Computed values

Hf2NbTe6 in P-31m, P-31m order with 33% unlike pairs; r2SCAN+D3(BJ); volume 29.2 Å³/atom
Sn₂As₂Te₅ in P3m1, #156, P3m1 ordering, 36% unlike pairs; rev-vdW-DF2; volume 30.1 Å³/atom
Pt₇In₃ in C2/m, #12, uniaxial [010] strain of +0.8%; SevenNet-0 (machine-learned potential); volume 17.0 Å³/atom
NaSrHfNbO₆ in F4̄3m, #216, biaxial ε∥ = +3%, (001) plane; r2SCAN meta-GGA; volume 13.7 Å³/atom
Ni₂AgCu₂ in I4mm, #107; r2SCAN meta-GGA; volume 12.3 Å³/atom
Sr₂Ga₂Bi in Cmmm, #65, biaxial ε∥ = +3%, (001) plane; MACE-MPA-0 (machine-learned potential); volume 31.0 Å³/atom
Ta₄V₂FeRu in P4/mmm, #123; SevenNet-0 (machine-learned potential); volume 15.5 Å³/atom
W₅SiN₆ in P3m1, #156; MACE-MPA-0 (machine-learned potential); volume 11.5 Å³/atom
LaFCl2 in P63/mmc, -1.6% biaxial strain in the (0001) plane; vdW-DF-C09; volume 22.1 Å³/atom
TiSn₃SSe₇ in P3m1, #156; HSE06+D3(BJ); volume 23.3 Å³/atom
Ca₅Pb₄Al in P4/mmm, #123, pressure: 0.5 GPa; DFT-LDA; volume 26.4 Å³/atom
Cr₂MoVN₄ in P6̄m2, #187, P6̄m2 ordering, 9% unlike pairs; r2SCAN meta-GGA; volume 8.7 Å³/atom
D019 MoCo₃, uniaxial [11̄00] strain of -3%; DFT (PBEsol); volume 10.9 Å³/atom; vs measured: unstrained MoCo3 (P63/mmc): volume = 11.69 Å³/atom (diffraction)
BaLaTi₂C₅ in P4/mmm, #123; SevenNet-l3i5 (machine-learned potential); volume 16.0 Å³/atom
Nb8Re in I4/mmm, at 8 GPa; DFT (PBEsol); volume 16.5 Å³/atom
Hg₂Ge₂PAs₃ in C2, #5; r2SCAN meta-GGA; volume 24.7 Å³/atom
indium bismuthide in P6̄m2, #187; DFT (PBEsol); volume 28.6 Å³/atom; vs measured: InBi (P4/nmm): volume = 29.88 Å³/atom (diffraction)
Pt₅Cu in Cmmm, #65; SevenNet-l3i5 (machine-learned potential); volume 15.1 Å³/atom
Sn₄GeS₄Se₆ in P3m1, #156, uniaxial [0001] strain of +2.4%; HSE06+D3; volume 25.1 Å³/atom
Au₃InSb₂ in Cmcm, #63; DFT (PBEsol); volume 22.7 Å³/atom
Zn₇S₅SeTe in R3m, #160, uniaxial [0001] strain of +0.5%; Stillinger-Weber (force field); volume 21.8 Å³/atom
Rn in Im3̄m, #229, pressure: 3 GPa; rVV10; volume 47.7 Å³/atom
magnesium tin nitride in R3̄m, #166; SevenNet-0 (machine-learned potential); volume 11.7 Å³/atom
CaOF in C2/m, +3.6% biaxial strain in the (001) plane; HSE06 hybrid DFT; volume 13.7 Å³/atom
Sc₄PAsBi₂ in P2/m, #10, biaxial ε∥ = -2%, (010) plane; DFT (PBEsol); volume 21.8 Å³/atom
CI4 in C2/c, at 8 GPa; r2SCAN+D3(BJ); volume 27.0 Å³/atom
UBi2 in P4/nmm; DFT (PBEsol) (remark: not the ground state); volume 28.5 Å³/atom; vs measured: volume = 29.33 Å³/atom (diffraction)
PdGaF₆ in P1̄, #2; r2SCAN meta-GGA; volume 12.1 Å³/atom
Al₂TaNbO₈ in Cm, #8; SevenNet-0+D3(BJ) (machine-learned potential); volume 12.0 Å³/atom
NiPd7B4 in Cm; r2SCAN meta-GGA; volume 12.4 Å³/atom
Nb7Mo in P4/mmm, -1.5% biaxial strain in the (110) plane; HSE06 hybrid DFT; volume 17.4 Å³/atom
C₁₀H₈N₂S₂ in P2₁/c, #14, pressure: 2 GPa; HSE06+D3; volume 9.7 Å³/atom; vs measured: C10H8N2S2 (P21/c) at ambient pressure: volume = 10.94 Å³/atom (153 K, diffraction)